At the PBEsol level, K2Cu3Br5 [#12] shows a cell volume per atom of 24.6 Å3/atom. According to SevenNet-l3i5 (machine-learned potential), Rh8Ir [#139] (at 4 GPa) has a cell volume per atom of 14.1 Å3/atom. According to rVV10, ZrPtS4 [#10] (-1% uniaxial strain along [001]) has a cell volume per atom of 21.0 Å3/atom. At the PET-OMat-S (machine-learned potential) level, Ti4IrNi3 [R-3m] (-0.8% biaxial strain in the (0001) plane) shows a cell volume per atom of 13.9 Å3/atom. At the r2SCAN level, Ba2ScO4 [#139] shows a cell volume per atom of 16.6 Å3/atom. In experiments on CaSnO3 (Pm-3m), the volume is 10.97 Å³/atom (diffraction). At the LDA level, CaSnO3 [#127] shows a cell volume per atom of 12.1 Å3/atom. At the PET-MAD-S 1.6+D3(BJ) (machine-learned potential) level, Cu4Cd2HfSnS8 [Amm2] (+1.6% uniaxial strain along [100]) shows a cell volume per atom of 20.8 Å3/atom. According to r2SCAN+rVV10, RhAg2Cu2Al5 [#8] has a cell volume per atom of 15.2 Å3/atom. According to r2SCAN, NiAu3InBi [#156] has a cell volume per atom of 20.1 Å3/atom. In the lab, C7H10O5 (P21) at ambient pressure shows a volume of 8.64 Å³/atom (293 K, diffraction). At the HSE06+D3(BJ) level, C7H10O5 [#4] (at 3 GPa) shows a cell volume per atom of 7.7 Å3/atom. According to PBEsol, Al5Sc3 [#65] has a cell volume per atom of 18.1 Å3/atom. In the lab, unstrained Fe (Im-3m) shows a volume of 11.70 Å³/atom (8 K, diffraction). According to TM, hcp Fe [P63/mmc] (+3% uniaxial strain along [1-100]) has a cell volume per atom of 10.1 Å3/atom.